Computed values

CoFe8MnPd2 (I4mm, no. 107)
functional: DFT-r2SCAN
crystal density: 8.523 g cm⁻³
average nearest-neighbor distance ⟨dNN⟩: 2.493 angstrom
cell parameter a: 4.056 angstrom
c: 18.32 angstrom
mean Fe-site bond distance (CN = 12): 2.622 angstrom

GdNiSi (I41md)
functional: DFT-PBEsol
crystal density: 7.545 g cm⁻³
average nearest-neighbor distance ⟨dNN⟩: 2.509 angstrom
cell parameter a: 3.978 angstrom
c: 13.57 angstrom
mean Gd-site bond distance (CN = 12): 3.026 angstrom

Au3PdSb6 (P3m1, no. 156)
functional: DFT-PBEsol
crystal density: 9.920 g cm⁻³
average nearest-neighbor distance ⟨dNN⟩: 2.812 angstrom
cell parameter a: 4.574 angstrom
c: 13.19 angstrom
d_avg (Sb site to first-shell neighbours): 3.039 angstrom

Nb3VSe10 (Pm)
functional: DFT-r2SCAN
crystal density: 4.736 g cm⁻³
average nearest-neighbor distance ⟨dNN⟩: 2.417 angstrom
cell parameter a: 6.719 angstrom
cell length b: 4.084 angstrom
c: 14.31 angstrom
lattice parameter β (conventional cell): 91.51 °

C6H8As2O4 (P21/c)
functional: r2SCAN+D3(BJ)
crystal density: 2.265 g cm⁻³
average nearest-neighbor distance ⟨dNN⟩: 1.160 angstrom
cell parameter a: 3.192 angstrom
cell length b: 8.071 angstrom
c: 16.73 angstrom
lattice parameter β (conventional cell): 91.15 °

CaFe7O12 (Im-3, no. 204)
functional: DFT-PBEsol
remark: not the ground state; doubtful
crystal density: 5.775 g cm⁻³
average nearest-neighbor distance ⟨dNN⟩: 1.900 angstrom

Ag2GaInSr12 (Cmmm, no. 65)
functional: DFT-r2SCAN
crystal density: 3.519 g cm⁻³
average nearest-neighbor distance ⟨dNN⟩: 3.549 angstrom
cell parameter a: 8.061 angstrom
cell length b: 21.07 angstrom
c: 8.065 angstrom
mean Ga-site bond distance (CN = 8): 3.375 angstrom

Mg2SnS4 (Fd-3m)
functional: DFT-r2SCAN
crystal density: 3.316 g cm⁻³
average nearest-neighbor distance ⟨dNN⟩: 2.465 angstrom
cell parameter a: 10.58 angstrom
mean S-site bond distance (CN = 4): 2.534 angstrom
experiment: Mg2SnS4 (orthorhombic, Pnma): density 3.237 g/cm³ (single crystal, calculated from X-ray cell)

MgIn2SeSTe2 (P1), P1 order with 50% unlike pairs
functional: DFT-HSE06
crystal density: 4.625 g cm⁻³
average nearest-neighbor distance ⟨dNN⟩: 2.587 angstrom
cell parameter a: 7.410 angstrom
cell length b: 7.486 angstrom
c: 8.416 angstrom

CInY2 (P6_3/mmc, no. 194)
functional: DFT-r2SCAN
crystal density: 5.503 g cm⁻³
average nearest-neighbor distance ⟨dNN⟩: 2.720 angstrom
cell parameter a: 3.612 angstrom
c: 16.27 angstrom
mean In-site bond distance (CN = 12): 3.518 angstrom

Hg4PbS3Se2 (I4mm, no. 107)
functional: DFT-r2SCAN
crystal density: 8.924 g cm⁻³
average nearest-neighbor distance ⟨dNN⟩: 2.682 angstrom
cell parameter a: 4.114 angstrom
c: 27.79 angstrom
mean Hg-site bond distance (CN = 6): 2.852 angstrom

MgHf2Ni4Al (P-31m)
functional: DFT-r2SCAN
crystal density: 9.182 g cm⁻³
average nearest-neighbor distance ⟨dNN⟩: 2.507 angstrom
cell parameter a: 7.134 angstrom
c: 7.915 angstrom

Ge4Pd (P3_121, no. 152)
functional: DFT-r2SCAN
crystal density: 7.241 g cm⁻³
average nearest-neighbor distance ⟨dNN⟩: 2.589 angstrom
cell parameter a: 6.307 angstrom
c: 7.927 angstrom
mean Pd-site bond distance (CN = 8): 2.610 angstrom

SbSc4Te3 (Pmm2, no. 25)
functional: DFT-r2SCAN
crystal density: 5.496 g cm⁻³
average nearest-neighbor distance ⟨dNN⟩: 2.937 angstrom
cell parameter a: 4.183 angstrom
cell length b: 6.822 angstrom
c: 7.247 angstrom
mean Te-site bond distance (CN = 6): 2.970 angstrom

C4H12Cl6O4Ta2 (P-1, no. 2)
functional: HSE06+D3
crystal density: 2.979 g cm⁻³
average nearest-neighbor distance ⟨dNN⟩: 1.458 angstrom
cell parameter a: 6.438 angstrom
cell length b: 7.044 angstrom
c: 9.148 angstrom
d_avg (Cl site to first-shell neighbours): 2.405 angstrom
experiment: a = 8.17, b = 9.062, c = 10.634 Å (100 K, X-ray diffraction, on the paper's own axes)

Fe2Pd8Ru (C2/m, no. 12)
functional: DFT-r2SCAN
crystal density: 11.00 g cm⁻³
average nearest-neighbor distance ⟨dNN⟩: 2.638 angstrom
cell parameter a: 13.81 angstrom
cell length b: 3.937 angstrom
c: 6.194 angstrom
lattice parameter β (conventional cell): 107.3 °

Cl6FeTl (R-3, no. 148)
functional: DFT-r2SCAN
crystal density: 4.122 g cm⁻³
average nearest-neighbor distance ⟨dNN⟩: 2.416 angstrom
cell parameter a: 6.223 angstrom
c: 17.04 angstrom
mean Cl-site bond distance (CN = 2): 2.508 angstrom

H6MgV (R-3m, no. 166)
functional: DFT-r2SCAN
crystal density: 2.326 g cm⁻³
average nearest-neighbor distance ⟨dNN⟩: 1.777 angstrom
cell parameter a: 3.832 angstrom
c: 13.69 angstrom
mean H-site bond distance (CN = 2): 1.796 angstrom

In3S4 (Fd-3m, no. 227), biaxially strained by -2% in the (001) plane
functional: DFT-r2SCAN
crystal density: 4.703 g cm⁻³
average nearest-neighbor distance ⟨dNN⟩: 2.576 angstrom
minimum distance from S to its nearest neighbors: 2.546 angstrom
longest S bond length in the first coordination shell: 2.699 angstrom
(001) out-of-plane strain: 2.969 %

In3Al2As5 (R-3m)
functional: DFT-r2SCAN
crystal density: 6.091 g cm⁻³
average nearest-neighbor distance ⟨dNN⟩: 2.720 angstrom
cell parameter a: 3.908 angstrom
c: 47.81 angstrom
mean As-site bond distance (CN = 6): 2.765 angstrom

Pt4Rh (I4/m, no. 87)
functional: DFT-r2SCAN
crystal density: 19.53 g cm⁻³
average nearest-neighbor distance ⟨dNN⟩: 2.759 angstrom
cell parameter a: 6.195 angstrom
c: 3.914 angstrom
mean Pt-site bond distance (CN = 12): 2.770 angstrom

As2PbSi (I-42d, no. 122)
functional: DFT-r2SCAN
crystal density: 6.344 g cm⁻³
average nearest-neighbor distance ⟨dNN⟩: 2.524 angstrom
cell parameter a: 6.926 angstrom
c: 8.406 angstrom
mean Pb-site bond distance (CN = 4): 3.041 angstrom

Ta4MnRu (Pmmn)
functional: DFT-r2SCAN
crystal density: 15.20 g cm⁻³
average nearest-neighbor distance ⟨dNN⟩: 2.688 angstrom
cell parameter a: 3.151 angstrom
cell length b: 4.504 angstrom
c: 13.54 angstrom
d_avg (Ta site to first-shell neighbours): 2.928 angstrom

C14H14N4Se6 (P-1, no. 2)
functional: r2SCAN+D3(BJ)
crystal density: 2.793 g cm⁻³
average nearest-neighbor distance ⟨dNN⟩: 1.236 angstrom
cell parameter a: 3.103 angstrom
cell length b: 9.704 angstrom
c: 14.24 angstrom
d_avg (Se site to first-shell neighbours): 1.879 angstrom